First-principles data

Task: estimate the DFT (r2SCAN) result for CaLaCu4 [Imm2, #44].
Answer: D_calc 6.28 g/cc, decomposition energy ΔE_d (compound minus competing phases) 16 meV per atom, atomisation energy per atom 3.74 eV atom⁻¹ and DOS at the Fermi level 0.54 per eV per atom

Task: estimate the DFT (r2SCAN) result for AcGe2 [I41/amd, #141].
Answer: D_calc 7.86 g/cc, decomposition energy ΔE_d (compound minus competing phases) -16 meV per atom, atomisation energy per atom 4.47 eV atom⁻¹ and DOS at the Fermi level 0.39 per eV per atom

Task: estimate the hybrid DFT (HSE06) result for MgCd3S4 [Pmn21].
Answer: calculated E_g 2.74 eV

Q: What does DFT (r2SCAN) give for Zr6Ir7Ga16 [Fm-3m, #225]?
A: The cell volume per atom is 16.2 Å³ per atom.

Task: estimate the DFT (r2SCAN) result for Ho6CoSb2 [P-62m, #189] (remark: 4f moments left out).
Answer: largest atomic magnetic moment 1.19 μB, volume magnetization μ_0M 0.16 T, modulus of the electron spin polarization P(E_F) 28 % and FM stabilisation energy against the most favourable competing order 78 meV per magnetic atom

Q: What does DFT (PBEsol) give for Y4N3 [R-3m, #166]?
A: The magnetic moment per atom is 0.00 μ_B/atom.

Task: estimate the r²SCAN+rVV10 result for RuSb [Pnma, #62].
Answer: D_calc 10.11 g/cc, decomposition energy ΔE_d (compound minus competing phases) 64 meV per atom, atomisation energy per atom 4.90 eV atom⁻¹ and DOS at the Fermi level 0.94 per eV per atom

Q: What does DFT (r2SCAN) give for a (211)-oriented surface of YMoB4 [Pbam, #55]?
A: The specific surface energy is 2.48 J m⁻².

Q: What does DFT (r2SCAN) give for a (210)-oriented surface of B2 ZrCo?
A: The specific surface energy is 2.27 J m⁻².

Task: estimate the DFT (r2SCAN) result for a (100)-oriented surface of antiperovskite Nd3SnN [Pm-3m, #221] (remark: on the Nd2N side of (100), N next to Nd, H to N).
Answer: adsorption energy ΔE_ads of NH3 dissociated into neighboring fragments, calculated with r2SCAN -0.53 eV

Q: What does DFT (r2SCAN) give for Na3Au2Bi3 [Cmcm, #63]?
A: The magnetic moment per atom is 0.00 μ_B/atom.

Q: What does r²SCAN+rVV10 give for BaZn2Si2O7 [Cmcm, #63]?
A: The cell volume per atom is 13.8 Å³ per atom.
Experimentally, BaZn2Si2O7 (Cmc21) has a volume of 13.93 Å³/atom (diffraction).

Q: What does hybrid DFT (HSE06) give for NaSr8Cu15O16 [C2/m]?
A: The cell volume per atom is 14.9 Å³ per atom.

Task: estimate the DFT (r2SCAN) result for a (10-10)-oriented surface of SrMg5 [P6/mmm, #191] (remark: on the SrMg side of (10−10), next to Mg and Sr).
Answer: adsorption energy ΔE_ads of H2 dissociated into neighboring fragments, calculated with r2SCAN -0.80 eV

Q: What does the study of adsorption in HSE06 (starting from r²SCAN's structures) give for a (110)-oriented surface of Zr2N [P42/mnm, #136]?
A: The E_ads of CO (HSE06) is -2.355 eV.

Q: What does DFT (r2SCAN) give for Ba24Hf5RuO36 [P-3, #147] (remark: the magnetic order is undecided)?
A: The magnetic moment per atom is 0.03 μ_B/atom.

Q: What does DFT (r2SCAN) give for W4Cr5 [I4/mmm, #139]?
A: The E_f is 0.16 eV atom⁻¹.

Task: estimate the r²SCAN+rVV10 result for ZnIn2SnO6 [R3, #146].
Answer: D_calc 7.09 g/cc, decomposition energy ΔE_d (compound minus competing phases) 33 meV per atom and atomisation energy per atom 4.59 eV atom⁻¹

Task: estimate the DFT (r2SCAN) result for Zr36GaGe17N18 [P-6m2, #187].
Answer: calculated E_g 0.00 eV

Q: What does DFT (r2SCAN) give for a (012)-oriented surface of Ba2CuS3 [Pnma, #62]?
A: The specific surface energy is 0.45 J m⁻².

Q: What does DFT (r2SCAN) give for HfTi2NbO [P4/mmm, #123] (no spin)?
A: The E_f is -1.12 eV atom⁻¹.

Task: estimate the DFT (r2SCAN) result for H_i in ZrPd7As2 [I4/mmm, #139].
Answer: binding energy E_b of one inserted H atom -0.46 eV, effective volume of one added hydrogen atom 3.3 Å³ and change in total magnetization of the cell upon insertion of one H atom 0.00 μB

Q: What does DFT (r2SCAN) give for LiNi2P2 [I4/mmm]?
A: The magnetic moment per atom is 0.00 μ_B/atom.

Task: estimate the r²SCAN+rVV10 result for RbLaW2O8 [C2/m, #12].
Answer: cell volume per atom 14.5 Å³ per atom
In the lab, it shows a volume of 14.68 Å³/atom (diffraction).

Q: What does DFT (r2SCAN) give for chalcopyrite ZnGeSb2?
A: The D_calc is 5.57 g/cc, the decomposition energy ΔE_d (compound minus competing phases) is 17 meV per atom and the atomisation energy per atom is 2.67 eV atom⁻¹.

Q: What does DFT (r2SCAN) give for ErAgW2O8 [C2/m, #12] (remark: 4f moments left out)?
A: The magnetic moment per atom is 0.00 μ_B/atom.

Task: estimate the DFT (r2SCAN) result for Hg16Cd16O31Te [Cm].
Answer: cell volume per atom 16.8 Å³ per atom

Task: estimate the DFT (r2SCAN) result for PdGa2 [Fm-3m].
Answer: magnetic moment per atom 0.00 μ_B/atom

Task: estimate the DFT (r2SCAN) result for Ba2Y2O5 [C2/m, #12].
Answer: E_f -3.35 eV atom⁻¹

Task: estimate the DFT (r2SCAN) result for neutral V_Hf in rock-salt HfN (Hf-rich).
Answer: formation enthalpy 1.25 eV

Q: What does DFT (r2SCAN) give for La4Cu3O4S4 [I-42m, #121]?
A: The magnetic moment per atom is 0.00 μ_B/atom.

Task: estimate the r²SCAN+rVV10 result for AgZnGaTe3 [I-42d, #122].
Answer: magnetic moment per atom 0.00 μ_B/atom